Simulation summary

compound & symmetry & system & functional & remark & result & experimental value \\
\hline
monoclinic Zn$_{3}$MgO$_{4}$ & Cm, no. 8 & +1.2% biaxial strain in the (100) plane & HSE06@PBE & - & theoretical minimum direct band gap 3.126 eV & Mg0.25Zn0.75O (alloy, wurtzite, P63mc): band gap = 3.8 eV (film, 300 K, optical absorption) \\
tetragonal MnMo & P4/mmm, no. 123 & - & DFT-r2SCAN & doubtful: it includes the strain energy of another functional's geometry & formation enthalpy 0.28 eV/atom & - \\
face-centered cubic Rh & - & - & DFT (LDA) & - & near-Fermi-level density of states (DOS, window half-width ≈ 0.2 eV) 1.222 states/eV per atom; mean Fermi speed 6.410 10⁵ m/s & - \\
rhombohedral WNb$_{3}$HfC$_{5}$ & R3m, no. 160 & +1% biaxial strain in the (0001) plane, other dimensions held & MACE-MPA-0 (machine-learned potential) & - & strain energy per atom 5.033 meV atom⁻¹; avg. in-plane stress (+ = tension) 6.916 GPa & - \\
monoclinic Ni$_{3}$CoGe$_{2}$Si$_{2}$ & Pm, no. 6 & +4.5% biaxial strain in the (001) plane & PET-MAD-S 1.6 (machine-learned potential) & - & strain energy per atom 32.67 meV atom⁻¹; avg. in-plane stress (+ = tension) 8.519 GPa & - \\
TiCr2MoN4 & Pmm2 & - & DFT-PBEsol & doubtful: the average over energy may be far from the value at the Fermi level itself, and can even change the other way & near-Fermi-level density of states (DOS, window half-width ≈ 0.2 eV) 0.451 states/eV per atom & - \\
rhombohedral AlInCdO$_{4}$ & R3m, no. 160 & at 6 GPa & DFT-PBE & - & volume 12.2 Å³/atom & - \\
AlTi$_{4}$N$_{3}$ MAX phase & - & -2% biaxial strain in the (0001) plane & WC & - & strain energy per atom 13.64 meV atom⁻¹; avg. in-plane stress (+ = tension) -10.32 GPa & - \\
orthorhombic Co$_{2}$GeSi & Pmn2$_{1}$, no. 31 & on the lattice of Pt2GeSi & PW91 & - & near-Fermi-level density of states (DOS, window half-width ≈ 0.2 eV) 1.003 states/eV per atom & - \\
trigonal Mo$_{2}$Ti$_{2}$CN$_{3}$ & P3m1, no. 156 & - & PET-OMat-S (machine-learned potential) & - & frequency of the lowest Γ-point optical mode (negative values denote imaginary frequencies) 107.7 cm⁻¹ & - \\
cubic CdAuLu$_{6}$ & Pm-3, no. 200 & - & AM05 & doubtful: it includes the strain energy of another functional's geometry & formation enthalpy -0.09 eV/atom & - \\
monoclinic PtVS$_{2}$Se$_{2}$ & P2/m, no. 10 & - & PET-OMat-S (machine-learned potential) & doubtful: it includes the strain energy of another functional's geometry & formation enthalpy -0.46 eV/atom & - \\
orthorhombic TiSnSr$_{2}$O$_{6}$ & Pmm2, no. 25 & - & DFT-r2SCAN & - & density 5.691 g/cm³; mean nearest-neighbor separation 2.107 Å; a-axis lattice constant 3.997 Å; unit cell dimension b 7.957 Å; unit-cell edge length c 4.017 Å; ⟨d⟩ from the Sn site to its 6 NNs 2.021 Å & - \\
AlB2N2P & Cm & +1% biaxial strain in the (001) plane & PBE+D3(BJ) & - & volume 11.4 Å³/atom & - \\
tetragonal NbW$_{7}$ & P-4m2, no. 115 & +0.8% uniaxial strain along [100] & GFN1-xTB (tight binding) & - & volume 17.5 Å³/atom & - \\
tetragonal Pb$_{3}$Sn$_{2}$Ge$_{5}$ & I-4m2, no. 119 & - & MACE-MPA-0 (machine-learned potential) & - & second-order elastic constant C$_{44}$ 17.63 GPa; Poisson's ratio (Hill) 0.329; longitudinal wave velocity of the polycrystalline aggregate 2.847 km/s; transverse acoustic velocity v$_{T}$ in polycrystalline form 1.438 km/s; Θ$_{D}$ (elastic) 153.4 K & - \\
tetragonal GaAl & P4/mmm, no. 123 & at 6 GPa & DFT (LDA) & doubtful & near-Fermi-level density of states (DOS, window half-width ≈ 0.2 eV) 0.343 states/eV per atom & - \\
trigonal AlGaAs$_{2}$ & P3m1, no. 156 & at 0.5 GPa & DFT-PBE & - & volume 23.5 Å³/atom & - \\
PbPSe$_{3}$ & - & ultrathin sheet & HSE06@PBE & - & theoretical band-gap energy 2.15 eV & - \\
h-BN & P63/mmc & -2% uniaxial strain along [11-20] & rev-vdW-DF2 & - & average lateral strain 0.148 % & - \\
monoclinic Sn$_{8}$S$_{3}$Se$_{3}$Te$_{2}$ & Pm, no. 6 & +3% uniaxial strain along [100], other dimensions held & DFT-PBE & - & theoretical minimum direct band gap 0.621 eV & - \\
GeSSe & - & sheet & GLLB-SC & - & theoretical band-gap energy 0.47 eV & - \\
SrTiO2Se & Pmm2 & - & DFT-PBEsol & - & volume 17.4 Å³/atom & - \\
rhombohedral RbSbF$_{6}$ & R-3, no. 148 & - & DFT-PBEsol & doubtful & unit-cell edge length c 7.738 Å & c = 7.861 Å (single crystal, single-crystal X-ray diffraction) \\
delafossite AgCrO2 & R-3m & - & WC & - & max. atomic spin moment m$_{s}$ 2.683 Bohr magnetons & - \\
SiSn & F-43m & -1% uniaxial strain along [111] & GFN1-xTB (tight binding) & - & frequency of the lowest Γ-point optical mode (negative values denote imaginary frequencies) 362.0 cm⁻¹ & - \\
InGaAlN3 & P3m1 & - & DFT-PBEsol & doubtful & hole effective mass (harmonic mean over directions) 0.388 mₑ & - \\
stannite SnFeCu$_{2}$S$_{4}$ & - & +1.5% uniaxial strain along [110] & RPBE & - & magnetic moment per atom 0.49 μ_B/atom & - \\
rhombohedral ZnCdLi$_{2}$P$_{2}$ & R3m, no. 160 & -4.5% uniaxial strain along [1-100] & PET-OMat-S (machine-learned potential) & - & volume 17.1 Å³/atom & - \\
tetragonal HfAl$_{2}$MgO$_{6}$ & P4/mmm, no. 123 & - & PET-OMAD-S (machine-learned potential) & - & volume 9.5 Å³/atom & - \\
tetragonal TiZrSrBaO$_{6}$ & P4$_{2}$/m, no. 84 & - & rigid-ion Morse (force field) & doubtful & volume 13.4 Å³/atom & - \\
tetragonal Ir$_{2}$Pb$_{2}$O$_{5}$ & P4/mmm, no. 123 & - & DFT-PBEsol & - & magnetic moment per atom 0.19 μ_B/atom & - \\